Cd4SnTe5 (I4/mmm) / DFT (PBEsol) / K_0: 54 GPa
Au2Sn3In (P-6m2) / DFT (PBEsol) / cell volume per atom: 23.6 Å3/atom
HfNbSi2C4 (P3m1), -2.25% biaxial strain in the (0001) plane, other dimensions held / MACE-MPA-0 (machine-learned potential) / elastic strain energy: 14.98 meV atom⁻¹ / average in-plane normal stress (+ tensile, − compressive): -8.681 GPa
Ca2Sb2O7 (C2/m) / r2SCAN+D3(BJ) / hole eff. mass (directional harmonic avg.): 2.401 m0
Ga5AlPBi5 (P3m1) / PET-OMat-S (machine-learned potential) / elastic modulus C44: 17.93 GPa / ν_VRH: 0.265 / v_L (polycrystal): 3.186 km/s / polycrystalline shear wave velocity: 1.802 km/s / Debye temperature (elastic): 188.9 K
BaLu2ZnSe5 (I4/mcm) / DFT (PBEsol) / cell volume per atom: 23.7 Å3/atom
Ga4Bi3Sb (P-43m) / optB88-vdW / DOS within ~0.4 eV of E_F: 0.125 states/eV per atom / formation energy referenced to the F-43m phases of GaSb and GaBi: 5.322 meV atom⁻¹
Bi3SbS4Br4 (P1) / HSE06+D3(BJ) / cell volume per atom: 26.2 Å3/atom
Nb4InSiC2 (P-6m2) / r2SCAN meta-GGA / DOS within ~0.2 eV of E_F: 0.416 states/eV per atom
MnGa4 (Pnnm) / r2SCAN meta-GGA (remark: not the ground state; doubtful: it relaxed to a cell whose proportions differ from the given one's by over 8%) / DOS within ~0.2 eV of E_F: 0.303 states/eV per atom / spin polarization near the Fermi level: -4.63 % / largest atomic spin magnetic moment: 4.030 μB; vs measured: MnGa4 (Im-3m): ordered moment = 0.8 μB (for Mn, at 1.5 K, by neutron powder diffraction, on a polycrystal)
InGaPAs (P2221) / DFT-LDA / ΔE_f: -0.26 eV per atom
La2CrMoO8 (C2), uniaxially strained by +2% along [001] / PBEsol+DMFT / calculated E_gap: 0.93 eV